{"formula": "AlCr3O6", "sg": "R-3, #148", "xc": "r²SCAN", "largest atom-resolved magnetic moment [Bohr magnetons]": 2.39, "spontaneous magnetization [T]": 0.00, "energy of the lowest non-ferromagnetic order relative to the ferromagnetic state [meV per magnetic atom]": -6.5}
{"formula": "Ni17Cd6Sn3", "sg": "P-3, #147", "xc": "r²SCAN", "remark": "the magnetic order is undecided", "largest atom-resolved magnetic moment [Bohr magnetons]": 0.72, "spontaneous magnetization [T]": 0.00, "modulus of the electron spin polarization P(EF) [%]": 0.00, "energy of the lowest non-ferromagnetic order relative to the ferromagnetic state [meV per magnetic atom]": -3}
{"formula": "Bi10MnTe7", "sg": "P3m1", "xc": "r2SCAN+rVV10", "remark": "the magnetic order is undecided", "largest atom-resolved magnetic moment [Bohr magnetons]": 4.50, "spontaneous magnetization [T]": 0.10, "modulus of the electron spin polarization P(EF) [%]": 11, "energy of the lowest non-ferromagnetic order relative to the ferromagnetic state [meV per magnetic atom]": 0.0}
{"formula": "orthorhombic YFeO3", "sg": "Pnma, #62", "xc": "GGA-PBEsol", "largest atom-resolved magnetic moment [Bohr magnetons]": 3.44, "spontaneous magnetization [T]": 0.00, "energy of the lowest non-ferromagnetic order relative to the ferromagnetic state [meV per magnetic atom]": -81, "experiment": "saturation magnetisation = 0.01049 T (weak ferromagnetism of canted antiferromagnet)"}
{"formula": "BeNi7Se15S", "sg": "Cm, #8", "xc": "r²SCAN", "largest atom-resolved magnetic moment [Bohr magnetons]": 1.21, "spontaneous magnetization [T]": 0.00}
{"formula": "GdSn2TaV8O28", "sg": "P2_1, #4", "xc": "r²SCAN", "remark": "the magnetic order is undecided", "largest atom-resolved magnetic moment [Bohr magnetons]": 6.85, "spontaneous magnetization [T]": 0.12, "energy of the lowest non-ferromagnetic order relative to the ferromagnetic state [meV per magnetic atom]": 0.0}
{"formula": "Tm6Ni3Zn2", "sg": "Imm2, #44", "xc": "r²SCAN", "remark": "4f moments left out; the magnetic order is undecided", "largest atom-resolved magnetic moment [Bohr magnetons]": 0.07, "spontaneous magnetization [T]": 0.02, "modulus of the electron spin polarization P(EF) [%]": 5}
{"formula": "Fe2Pd3", "sg": "R-3m", "xc": "r²SCAN", "largest atom-resolved magnetic moment [Bohr magnetons]": 3.26, "spontaneous magnetization [T]": 1.19, "modulus of the electron spin polarization P(EF) [%]": 61, "energy of the lowest non-ferromagnetic order relative to the ferromagnetic state [meV per magnetic atom]": 4}
{"formula": "Ce2Mo3O12", "sg": "P-42_1m, #113", "xc": "r²SCAN", "remark": "the magnetic order is undecided", "largest atom-resolved magnetic moment [Bohr magnetons]": 0.92, "spontaneous magnetization [T]": 0.07, "energy of the lowest non-ferromagnetic order relative to the ferromagnetic state [meV per magnetic atom]": 0.0}
{"formula": "Rb2Ni9In7", "sg": "P-3m1, #164", "xc": "r2SCAN+rVV10", "remark": "the magnetic order is undecided", "largest atom-resolved magnetic moment [Bohr magnetons]": 0.41, "spontaneous magnetization [T]": 0.09, "modulus of the electron spin polarization P(EF) [%]": 20, "energy of the lowest non-ferromagnetic order relative to the ferromagnetic state [meV per magnetic atom]": 0.0}
{"formula": "MgNb7V7AsO32", "sg": "P1", "xc": "r2SCAN+U", "largest atom-resolved magnetic moment [Bohr magnetons]": 1.45, "spontaneous magnetization [T]": 0.00, "energy of the lowest non-ferromagnetic order relative to the ferromagnetic state [meV per magnetic atom]": -4}
{"formula": "Gd3Bi3Cd2TeO13", "sg": "C2/m, #12", "xc": "r²SCAN", "remark": "the magnetic order is undecided", "largest atom-resolved magnetic moment [Bohr magnetons]": 6.87, "spontaneous magnetization [T]": 0.00, "energy of the lowest non-ferromagnetic order relative to the ferromagnetic state [meV per magnetic atom]": -2}
{"formula": "Mn2GeS4", "sg": "I-4", "xc": "r²SCAN", "largest atom-resolved magnetic moment [Bohr magnetons]": 4.13, "spontaneous magnetization [T]": 0.00, "energy of the lowest non-ferromagnetic order relative to the ferromagnetic state [meV per magnetic atom]": -119, "experiment": "Mn2GeS4 (orthorhombic, Pnma): ordered moment = 4.7 μB (for Mn, 4.2 K)"}
{"formula": "CoPt", "sg": "I4_1/amd, #141", "xc": "r²SCAN", "largest atom-resolved magnetic moment [Bohr magnetons]": 2.14, "spontaneous magnetization [T]": 1.05, "modulus of the electron spin polarization P(EF) [%]": 55, "energy of the lowest non-ferromagnetic order relative to the ferromagnetic state [meV per magnetic atom]": 94, "experiment": "CoPt (L1_0, P4/mmm): saturation magnetisation = 1.01 T; CoPt (P4/mmm): ordered moment = 1.7 μB (for Co, on a powder)"}
{"formula": "Mg6V2O9", "sg": "P-31m, #162", "xc": "HSE", "remark": "the magnetic order is undecided", "largest atom-resolved magnetic moment [Bohr magnetons]": 1.51, "spontaneous magnetization [T]": 0.00, "energy of the lowest non-ferromagnetic order relative to the ferromagnetic state [meV per magnetic atom]": -65}
{"formula": "Fe2PdAl2B2", "sg": "Cmmm, #65", "xc": "r²SCAN", "largest atom-resolved magnetic moment [Bohr magnetons]": 1.65, "spontaneous magnetization [T]": 0.00, "modulus of the electron spin polarization P(EF) [%]": 0.00, "energy of the lowest non-ferromagnetic order relative to the ferromagnetic state [meV per magnetic atom]": -21}
{"formula": "CoPd7", "sg": "I4/mmm, #139", "xc": "r²SCAN", "largest atom-resolved magnetic moment [Bohr magnetons]": 2.36, "spontaneous magnetization [T]": 0.44, "modulus of the electron spin polarization P(EF) [%]": 51, "energy of the lowest non-ferromagnetic order relative to the ferromagnetic state [meV per magnetic atom]": 47}
{"formula": "LiAl7V5S16", "sg": "P1, #1", "xc": "r2SCAN+rVV10", "largest atom-resolved magnetic moment [Bohr magnetons]": 2.40, "spontaneous magnetization [T]": 0.07, "energy of the lowest non-ferromagnetic order relative to the ferromagnetic state [meV per magnetic atom]": -14}
{"formula": "Mo3NiPt2", "sg": "Cmmm, #65", "xc": "r²SCAN", "largest atom-resolved magnetic moment [Bohr magnetons]": 0.40, "spontaneous magnetization [T]": 0.07, "modulus of the electron spin polarization P(EF) [%]": 4, "energy of the lowest non-ferromagnetic order relative to the ferromagnetic state [meV per magnetic atom]": 8}
{"formula": "TiVSbO6", "sg": "P-42_1m, #113", "xc": "r2SCAN+U", "remark": "the magnetic order is undecided", "largest atom-resolved magnetic moment [Bohr magnetons]": 1.52, "spontaneous magnetization [T]": 0.00, "energy of the lowest non-ferromagnetic order relative to the ferromagnetic state [meV per magnetic atom]": -1}
{"formula": "MgMnSc4Te8", "sg": "F-43m", "xc": "r²SCAN", "remark": "the magnetic order is undecided", "largest atom-resolved magnetic moment [Bohr magnetons]": 4.40, "spontaneous magnetization [T]": 0.13, "energy of the lowest non-ferromagnetic order relative to the ferromagnetic state [meV per magnetic atom]": -3}
{"formula": "Cu16Cd7InCmSn7Te24S8", "sg": "P1, #1", "xc": "r2SCAN+rVV10", "remark": "the magnetic order is undecided", "largest atom-resolved magnetic moment [Bohr magnetons]": 6.65, "spontaneous magnetization [T]": 0.05, "energy of the lowest non-ferromagnetic order relative to the ferromagnetic state [meV per magnetic atom]": 0.0}
{"formula": "CuMg(OH)4", "sg": "P-1", "xc": "r2SCAN+U+rVV10", "largest atom-resolved magnetic moment [Bohr magnetons]": 0.73, "spontaneous magnetization [T]": 0.00, "energy of the lowest non-ferromagnetic order relative to the ferromagnetic state [meV per magnetic atom]": -2}
{"formula": "post-perovskite CaIrO3", "xc": "r²SCAN", "remark": "the magnetic order is undecided", "largest atom-resolved magnetic moment [Bohr magnetons]": 0.41, "spontaneous magnetization [T]": 0.00, "energy of the lowest non-ferromagnetic order relative to the ferromagnetic state [meV per magnetic atom]": -2, "experiment": "saturation moment per atom = 0.008 μB (polycrystal, 5 K, SQUID magnetometry)"}